{"compound": "ordered In0.5Al0.5F3", "space_group": "P21/c", "system": "no spin", "method": "r2SCAN+rVV10", "theoretical direct band gap [eV]": 6.30}
{"compound": "Ba2BiInSe5", "space_group": "Cmc21", "method": "HSE06 hybrid DFT", "theoretical direct band gap [eV]": 2.08, "theoretical SOC-corrected band gap [eV]": 1.64, "measured": "optical gap 1.4 eV (powder, 298 K, diffuse reflectance)"}
{"compound": "o-hafnium oxide", "space_group": "Pca21", "method": "HSE06 hybrid DFT", "theoretical direct band gap [eV]": 6.33, "measured": "HfO2 (monoclinic, P21/c): smallest direct gap 5.61 eV (powder, 300 K, diffuse reflectance)"}
{"compound": "In2SeS2", "space_group": "Cc", "method": "r2SCAN+rVV10", "theoretical direct band gap [eV]": 1.88}
{"compound": "Mg3Mo7O24", "space_group": "P-1", "method": "r2SCAN+U", "theoretical direct band gap [eV]": 0.33}
{"compound": "Ba2AlHF6", "space_group": "Pnma", "method": "r2SCAN+rVV10", "theoretical direct band gap [eV]": 4.04}
{"compound": "Zn2Be3GeSi4N10", "space_group": "Pmc21", "method": "HSE06 hybrid DFT", "theoretical direct band gap [eV]": 4.91, "ρ_calc [g/cm³]": 4.34}
{"compound": "Cd2Al6Te11", "space_group": "P1", "method": "HSE06 hybrid DFT", "theoretical direct band gap [eV]": 2.41, "theoretical SOC-corrected band gap [eV]": 2.22}
{"compound": "Ca2PbSnSi2O10", "space_group": "P21/m", "method": "HSE06 hybrid DFT", "theoretical direct band gap [eV]": 3.16}
{"compound": "Mg2TiGeO6", "space_group": "R3", "method": "HSE06 hybrid DFT", "theoretical direct band gap [eV]": 5.08, "theoretical SOC-corrected band gap [eV]": 5.02}
{"compound": "copper vanadium selenide", "space_group": "P-43m", "method": "r2SCANh", "theoretical direct band gap [eV]": 1.97, "theoretical SOC-corrected band gap [eV]": 1.60, "ρ_calc [g/cm³]": 5.29, "ΔE vs. competing phases [meV per atom]": -99}
{"compound": "yttrium oxytungstate", "space_group": "P212121", "method": "HSE06 hybrid DFT", "theoretical direct band gap [eV]": 5.02, "theoretical SOC-corrected band gap [eV]": 4.94}